Simulation summary

Ni2NdMgP2 (space group P-3m1, #164) / r2SCAN (remark: doubtful: it relaxed to a cell whose proportions differ from the given one's by over 8%) / atomic volume: 16 Å3/atom
Sr3C (space group Cmme, #67) / HSE06 / atomic volume: 38 Å3/atom
ordered Cd0.75Hg0.25S0.5Se0.5 (space group R3m, #160) / SevenNet-0 (machine-learned potential) / atomic volume: 28 Å3/atom
GaMgBSe2STe (space group P1, #1) / r2SCAN / atomic volume: 24 Å3/atom
LaGaO3 (space group Imma) / HSEsol / atomic volume: 11 Å3/atom [experimental value: LaGaO3 (Pnma): volume = 11.78 Å³/atom (diffraction)]
TiIr (space group P4/mmm) / r2SCAN-L / atomic volume: 15 Å3/atom [experimental value: volume = 14.74 Å³/atom (diffraction)]
K2TaBr6 (space group Fm-3m) / PBEsol / atomic volume: 31 Å3/atom
PoBiBr (space group P3m1, #156), +1% [11-20] uniaxial strain / HSE06+D3 / atomic volume: 36 Å3/atom
V2Pt2Se5Te3 (space group P3m1), spins ferromagnetic / rev-vdW-DF2 / atomic volume: 23 Å3/atom
ordered In0.2Al0.4Ga0.4P0.6As0.4 (space group Cm, #8) / PBEsol / atomic volume: 22 Å3/atom
C8H28F10N4O2Ti2 (space group P21/c, #14) / PBEsol (remark: not the ground state) / atomic volume: 9 Å3/atom [experimental value: volume = 8.26 Å³/atom (293 K, diffraction)]
Ta2MoTe3S3 (space group Cm) / optPBE-vdW / atomic volume: 24 Å3/atom
Cr2GaC MAX phase (space group P63/mmc), -1% biaxial strain in the (0001) plane / PBEsol / atomic volume: 11 Å3/atom
FeCsO6I (space group P312, #149), pressurized to 5 GPa / SCAN / atomic volume: 16 Å3/atom
VTaTi2Ge2 (space group Immm, #71) / optB88-vdW / atomic volume: 16 Å3/atom
C5H9I4Hg2NO2 (space group P1) / r2SCAN+D3(BJ) / atomic volume: 17 Å3/atom